At the r²SCAN level, a freestanding sheet of ReSeTe shows a N(E) within ~0.2 eV of E_F of 0.736 states/eV per atom. According to PET-MAD-S 1.6 (machine-learned potential), In3Ga2As5 [R3m, #160] has a formation energy per atom of -0.38 eV per atom. At the HSE06@PBE level, wurtzite InP [P63mc] (-1.6% uniaxial strain along [1-100]) shows a calculated minimum direct band gap of 1.373 eV. In experiments on InP (P63mc), the band gap is 1.42 eV (nanostructure, 300 K, photoluminescence). According to DFT-LDA, anosovite-type Ta3N5 (biaxial ε_∥ = -2.4%, (001) plane) has a hole effective mass (harmonic mean over directions) of 0.504 m0. At the PET-OMAD-S (machine-learned potential) level, MgHg4SeTe4 [R3m, #160] shows a C44 of 8.77 GPa. At the MACE-MPA-0 (machine-learned potential) level, InYN2 [P4/mmm, #123] shows a C44 of 85.98 GPa, a Poisson's ratio from the Hill-averaged bulk and shear moduli of 0.244, a polycrystalline P-wave velocity of 6.272 km s⁻¹, a speed of sound (shear waves, polycrystal) of 3.649 km s⁻¹ and a θ_D^el of 500.1 K. At the GGA-PBEsol level, Sn2S3Se [Imm2, #44] (under uniaxial strain of -1.2% in the [100] direction) shows a mean atomic volume of 23.7 Å3/atom. At the GGA-PBEsol level, HfTi2N3 [P2/m] shows a N(E) within ~0.4 eV of E_F of 0.411 states/eV per atom. According to GGA-PBEsol, AlTlP2 [R3m, #160] has a calculated bandgap of 0.46 eV. At the r²SCAN level, Ta2MgO6 [P42/mnm, #136] (remark: doubtful: it includes the strain energy of another functional's geometry) shows a formation energy per atom of -3.17 eV per atom. According to GGA-PBEsol, ZB GaAs has a mean atomic volume of 22.7 Å3/atom. In experiments on GaAs (F-43m), the volume is 22.59 Å³/atom (diffraction). At the PBE+D3(BJ) level, NaHF2 [R-3m] (-1.2% uniaxial strain along [0001]) (remark: doubtful; without LO-TO splitting) shows a highest phonon wavenumber at q = 0 (without LO–TO splitting) of 1672 1/cm. Experimentally, unstrained NaHF2 (R-3m) has a highest zone-centre phonon of 1500 cm⁻¹ (A2u, HF2 asymmetric stretch, broad band, vibrational and neutron spectroscopy). At the DFT-LDA level, LiMn2Te4 [Fd-3m] shows a total magnetic moment per atom of 0.96 μB per atom. According to PET-OMat-S (machine-learned potential), rutile TiO2 ((001)-plane biaxial strain: +1.5%, cell clamped out of plane) (remark: without LO-TO splitting) has a highest phonon wavenumber at q = 0 (without LO–TO splitting) of 733 1/cm. Measurements on unstrained TiO2 (rutile, P42/mnm) find a highest zone-centre phonon of 826 cm⁻¹ (B2g, highest Raman-active mode). At the GGA-PBE level, Cd5SSe2Te2 [R3m] (+0.5% uniaxial strain along [0001]) shows a mean lateral strain ε_lat of -0.146 %. At the GGA-PBE level, ZnSiO3 [Cm] shows a density of 4.262 g/cc, a mean NN distance of 1.751 angstrom, a unit-cell edge length a of 13.63 angstrom, a cell parameter along the b axis of 2.784 angstrom, a lattice parameter c of 5.931 angstrom and a conventional unit cell angle β of 101.7 deg. Experiment gives ZnSiO3 (ilmenite, R-3) a density of 5.253 g/cm³ (X-ray density, powder X-ray diffraction). According to DFT-LDA, Ge2SbGaTe5 [P3m1, #156] ((0001)-plane biaxial strain: +1.5%, cell clamped out of plane) has a N(E) within ~0.2 eV of E_F of 0.275 states/eV per atom. At the GGA-PBE level, AlInCu [Amm2, #38] (under uniaxial strain of +1% in the [100] direction) shows a maximum distance from Cu to its first-shell neighbors of 2.831 angstrom and a mean lateral strain ε_lat of -0.341 %. According to GGA-PBE, HfZr3O8 [P-4m2] has a mean atomic volume of 11.5 Å3/atom. At the LAK level, GeZrO3 [Pm-3m, #221] shows a calculated bandgap of 1.70 eV. At the DFT-LDA level, NbCu [P63/mmc] (remark: doubtful) shows a N(E) within ~0.2 eV of E_F of 0.632 states/eV per atom. At the PET-MAD-S 1.6 (machine-learned potential) level, Rh6ScC2Se2 [Pm, #6] shows a formation energy per atom of -0.21 eV per atom. According to DFT-LDA, LaMg4NaSb4 [P2/m, #10] (in the NaMg4LaBi4 lattice) has a hole effective mass (harmonic mean over directions) of 0.239 m0. According to revPBE, Hg2SnPb2S5 [R3m, #160] has a calculated bandgap of 0.21 eV.